First-principles data

- CaCuP (No. 194): DFT (r2SCAN) E_form -1.0 eV/atom
- As2Se3 (No. 166), free-standing 2D crystal, layer count 1: r²SCAN+rVV10 (remark: doubtful: it includes the strain energy of another functional's geometry) E_form -0.1 eV/atom
- In2NAs (No. 31): DFT (r2SCAN) (remark: doubtful: it includes the strain energy of another functional's geometry) E_form -0.1 eV/atom
- Hf3Co2Si3 (No. 63): DFT (r2SCAN) E_form -0.8 eV/atom
- Nb3Mo3Al2 (No. 25): DFT (PBEsol) E_form -0.2 eV/atom
- Hf5WMo2N8 (No. 6): PET-OMat-S (machine-learned potential) E_form -1.2 eV/atom
- MgZn3S3Se (No. 6): DFT (r2SCAN) E_form -1.1 eV/atom
- MoPt2-type VPt2 (Immm): DFT (PBE) (remark: doubtful: it includes the strain energy of another functional's geometry) E_form -0.5 eV/atom [experiment: formation enthalpy = -111.6 kJ/mol (direct synthesis calorimetry at 1473 K)]
- In4TeSe2S (No. 156): PBE+D3(BJ) E_form -0.4 eV/atom
- ZnSiN2 (No. 166): RPBE (remark: doubtful: it includes the strain energy of another functional's geometry) E_form -0.3 eV/atom
- Ca3Zn6As3Bi2P (No. 157): DFT (PBE) E_form -0.5 eV/atom
- MoSeTe (No. 164): PET-OMAD-S (machine-learned potential) (remark: doubtful: it includes the strain energy of another functional's geometry) E_form -0.5 eV/atom
- NbSe2 (No. 194), free-standing 2D crystal, layer count 1: DFT (LDA) E_form -0.8 eV/atom
- RbReN2F2 (No. 15): revTPSS (remark: doubtful: it includes the strain energy of another functional's geometry) E_form -1.0 eV/atom
- B20 MnSi: DFT (PBEsol) E_form -0.6 eV/atom [experiment: formation enthalpy = -60.7 kJ/mol, or -0.315 eV/atom (298 K)]
- CdSb-type ZnSb: SevenNet-0 (machine-learned potential) E_form 0.0 eV/atom [experiment: formation enthalpy = -3.6 kcal/mol (298 K)]